DFT results

crystal, space group, case, method, remark, result, expt.
Ba4SeS2Te, No. 47, -, DFT (PBEsol), -, lowest optical phonon at the zone centre (negative if imaginary) 41.14 cm⁻¹; mean electronic relative permittivity 5.481; long-wavelength refractive index (mean over directions) 2.341, -
Al3PAs2, No. 156, +2% axial strain in the [1-100] direction, PET-OMAD-S (machine-learned potential), -, "energy relative to the unstrained cell 2.745 meV/atom; uniaxial stress, positive in tension 2.030 GPa", -
Zr2N, No. 136, same cell size and shape as Ti2N, DFT (r2SCAN), -, "resistivity times mean free path, ρλ (along c) 6.410 10⁻¹⁶ Ω m²", -
Sn2AuNi, No. 164, -, DFT (r2SCAN), -, volume 19.5 Å³/atom, -
GaTiB, No. 187, biaxially strained by +0.5% in the (0001) plane, MACE-MPA-0 (machine-learned potential), -, volume 12.3 Å³/atom, -
Al2Cd3La, No. 191, -, DFT (PBEsol), -, "resistivity times mean free path, ρλ (in the basal plane) 14.09 10⁻¹⁶ Ω m²; resistivity times mean free path, ρλ (along c) 14.13 10⁻¹⁶ Ω m²; Poisson's ratio (Hill average) 0.288; longitudinal speed of sound in a polycrystal 4.066 km/s; transverse speed of sound in a polycrystal 2.220 km/s; elastic Debye temperature 263.0 K", -
SrMgCu2Ga2, P-3m1, on the lattice of SrMgAu2Ga2, r²SCAN+SOC, -, density of states within about 0.2 eV of the Fermi level 0.351 states/eV per atom, -
RhNaTe2, No. 164, -, r²SCAN+rVV10, doubtful: it includes the strain energy of another functional's geometry, energy of formation -0.69 eV/atom, -
W4Zn3CdO16, No. 3, "(100) in-plane biaxial strain of +2%, no out-of-plane cell relaxation", r²SCAN+D3(BJ)-ATM, -, computed band gap 3.34 eV, -
BiTaNa2O6, No. 146, "(0001) in-plane biaxial strain of +1.6%, no out-of-plane cell relaxation", hybrid DFT (HSE06), -, computed band gap 2.44 eV, -
AlCu2Ni2, No. 139, biaxially strained by -2% in the (001) plane, DFT (r2SCAN), without LO-TO splitting, top optical phonon 348 cm-1, -
YSc2In2N5, R-3m, -, hybrid DFT (HSE06), -, computed smallest direct gap 3.008 eV, -
AlYSc2O6, No. 148, -, DFT (r2SCAN), -, mean electron mass 1.84 m_e, -
Ag2Cu, I4/mmm, -, TM, -, density of states within about 0.2 eV of the Fermi level 0.283 states/eV per atom; mean Fermi velocity 10.46 10⁵ m/s, -
Hf2Sn, I4/mmm, -, mBEEF, -, energy of formation -0.36 eV/atom, -
MoTiSi, No. 69, same cell size and shape as ZrMoSi, optB88-vdW, -, density of states within about 0.2 eV of the Fermi level 1.024 states/eV per atom, -
Zr3ScN, No. 221, -, DFT (PBEsol), -, density of states within about 0.2 eV of the Fermi level 0.922 states/eV per atom; shear modulus (Hill average) 69.87 GPa; Young's modulus (Hill average) 178.4 GPa; elastic constant C11 212.3 GPa; elastic constant C12 93.88 GPa; elastic constant C44 78.04 GPa, -
CaGeP2, No. 122, -, DFT (r2SCAN), -, density 3.145 g/cm³; mean distance to the nearest neighbour 2.455 Å; lattice constant a 6.674 Å; lattice constant c 8.280 Å; mean distance from the Ca site to its 4 nearest neighbours 2.891 Å, -
Ta2NbPt, P4/mmm, -, LDA+SOC, doubtful: it includes the strain energy of another functional's geometry, energy of formation -0.32 eV/atom, -
Sn2CaSr3O8, No. 6, -, vdW-DF3-opt1, -, volume 14.3 Å³/atom, -
ScRbTe2, No. 166, "+1% uniaxial deformation along [1-100], cell otherwise fixed", DFT (r2SCAN), -, static permittivity 14.0, -
Pb2CdSnS4, Pmm2, -, PET-OMAD-S (machine-learned potential), -, volume 23.6 Å³/atom, -
EuC2, I4/mmm, "+3% biaxial strain in the (001) plane, other dimensions held", DFT (r2SCAN), -, net moment 2.29 μB/atom, "unstrained EuC2 (C2/c): saturation moment per atom = 2.233 μB (ceramic, 2.5 K, vibrating sample magnetometry up to 14 T)"
WRu3N4, P3m1, -, DFT (PBEsol), -, lowest optical phonon at the zone centre (negative if imaginary) 52.18 cm⁻¹; resistivity from phonons at 300 K (along c) 128.8 μΩ cm; electron-phonon coupling constant λ 0.975, -
YKS2, No. 166, -, DFT-LDA, -, computed band gap 2.01 eV, "YKS2 (R-3m): optical gap = 4.01 eV (at room temperature, from photoluminescence excitation spectra, on an Eu-doped single crystal)"
LiCsS, No. 187, -, PBEsol+D3(BJ), -, bulk modulus 30 GPa, -
epsilon-TiO, -, biaxially strained by +4.5% in the (0001) plane, PET-OMat-S (machine-learned potential), -, lowest optical phonon at the zone centre (negative if imaginary) 213.7 cm⁻¹, -
tetragonal WO3, No. 130, "+3% uniaxial deformation along [110], cell otherwise fixed", AM05, -, computed smallest direct gap 0.527 eV, "unstrained WO3 (P21/c): smallest direct gap = 3.5 eV (direct optical gap, photoelectrochemical)"
ZrCu2S3, No. 12, -, SG4, -, energy of formation -0.88 eV/atom, -
In2GeTe, No. 122, -, hybrid DFT (HSE06), -, computed smallest direct gap 0.416 eV, -
WMo2B2, No. 127, -, DFT (r2SCAN), -, density of states within about 0.2 eV of the Fermi level 0.452 states/eV per atom, -
MnTi3, No. 71, -, r²SCAN+rVV10, -, energy of formation -0.10 eV/atom, -